First-principles data

BaFe2PAs (I4mm), +0.75% uniaxial strain along [100]; PBEsol; lowest zone-centre optic mode frequency (negative when imaginary): 100.8 cm^-1
YAgSeS (P3m1, No. 156), (0001) plane strained biaxially by +0.5%; PBEsol; strain energy Es: 0.389 meV/atom; average of the two in-plane principal stresses (tension taken as positive): 0.526 GPa
LaYRu2Ge2Si4 (Amm2, No. 38); r2SCAN (remark: without LO-TO splitting); highest phonon wavenumber at q = 0 (without LO–TO splitting): 432 cm^-1
TiNbGe2As2 (P4mm, No. 99); HISS (remark: without LO-TO splitting); highest phonon wavenumber at q = 0 (without LO–TO splitting): 315 cm^-1
corundum-type gallium(III) oxide, (10-10) plane strained biaxially by +3%; GFN1-xTB (tight binding); atomic volume: 10.8 Å^3/atom; vs experiment: unstrained Ga2O3 (C2/m): volume = 10.44 Å³/atom (273 K, diffraction)
InGa3As2Bi2 (Amm2), on the lattice of InGa3As2Sb2; r2SCAN; ⟨dNN⟩: 2.545 Å; average distance from the Bi site to its 4 nearest neighbors: 2.695 Å
SrCaMgPAs (Cmc2_1, No. 36); PBEsol (remark: doubtful); average high-frequency dielectric constant: 8.667; directionally averaged long-wavelength refractive index: 2.944
ZnAl2O4 (Imma); PBEsol; calculated E_gap: 3.12 eV
InGa3Te2S2 (P3m1, No. 156), shear strain of +1.12% between the [1-100] and [11-20] directions; PET-MAD-S 1.6+D3(BJ) (machine-learned potential); strain energy Es: 0.212 meV/atom; stress in shear: 0.269 GPa
Re3S3SeTe2 (Cm, No. 8); LDA; calculated E_gap: 0.00 eV
Ga2TeSe (R3m, No. 160), (0001) plane strained biaxially by +1.5%; SevenNet-l3i5+D3(BJ) (machine-learned potential); atomic volume: 28.2 Å^3/atom
BaSrAgZn (R3m, No. 160); r2SCAN; ρ(300 K): 37.8 μΩ·cm
KGeP (P6_3mc, No. 186); HSEsol; calculated minimum vertical band gap: 1.475 eV
Zn2TiGeO6 (R3, No. 146); r2SCAN+rVV10; ΔEf: -2.24 eV atom⁻¹
In3Al2P4Sb (R3m, No. 160); PBEsol; atomic volume: 24.9 Å^3/atom
Ir6SiGe (I-42m, No. 121), +1.5% [001] uniaxial strain; HSE06; lowest zone-centre optic mode frequency (negative when imaginary): 67.93 cm^-1
SrEuIr4Ge4 (Cmmm, No. 65); r2SCAN; total magnetic moment per atom: 0.69 μB per atom
ZnTe (zinc telluride) (P3m1, No. 156); r2SCAN; calculated minimum vertical band gap: 1.804 eV; vs experiment: ZnTe (F-43m): band gap = 2.3 eV (300 K)
In3Al4P4As3 (R3m, No. 160), 4 GPa; PET-OMat-S (machine-learned potential); lowest zone-centre optic mode frequency (negative when imaginary): 30.43 cm^-1
YNbN2 (P6_3/mmc, No. 194); HSE06; bulk elastic modulus: 257 GPa
HfTiN (Cmmm, No. 65); HSE06; calculated E_gap: 0.00 eV
MgCu4In (F-43m); LDA (remark: doubtful: it includes the strain energy of another functional's geometry); ΔEf: -0.12 eV atom⁻¹
Al6N5As (P31m); PBEsol; average electron effective mass: 0.26 m_0
rock-salt CaO (Fm-3m), -1% biaxial strain in the (111) plane; PBEsol; atomic volume: 13.4 Å^3/atom; vs experiment: unstrained CaO (Fm-3m): volume = 13.92 Å³/atom (298 K, diffraction)